Q: What does hybrid DFT (HSE06) give for TlNbOBr4 (space group C2)?
A: The calculated electronic band gap is 1.78 eV.

Q: What does hybrid DFT (HSE06) give for α-PbO2-type SnO2 (space group Pbcn)?
A: The calculated electronic band gap is 3.21 eV.
When SnO2 (Pbcn) is measured, the band gap is 3.74 eV (film, optical transmission).

Q: What does our DFT code (LDA) give for ZrN/1.8 nm HfO2/0.7 nm SiO2 (cap plane: 1 Zr, O-plane vacancies: 3, contact-plane vacancies: 4, 2nd plane: 2 O)?
A: The threshold gate voltage is 0.0445 V, the Φm,eff is 4.25 eV and the work per unit area to separate the interface into two free surfaces is 7.47 J m-2.

Q: What does r²SCAN+rVV10 give for the (110) surface of PdPb2 (space group I4/mcm)?
A: The surface energy is 0.68 J m-2.

Q: What does DFT (r2SCAN) give for AcCuAlSi2 (space group I4mm)?
A: The net magnetization is 0.00 Bohr magnetons per atom.

Q: What does DFT (r2SCAN) give for Y2AcPd (space group Pnma)?
A: The E_form is -0.44 eV per atom.

Task: estimate the DFT (r2SCAN) result for Nowotny chimney-ladder Rh17Ge22.
Answer: mass per unit volume 8.92 g/cm3, energy relative to the most stable decomposition products 14 meV atom⁻¹, cohesive energy 5.03 eV per atom and N(EF) 0.39 per eV per atom

Q: What does VASP (PBE+U) give for the Ag(100)/MgO/NiO/MgO stack under 1.2% compressive strain?
A: The work function Φ is 2.95 eV, the E_ord is 62.5 meV and the work per unit area to separate the interface into two free surfaces is 0.344 J m-2.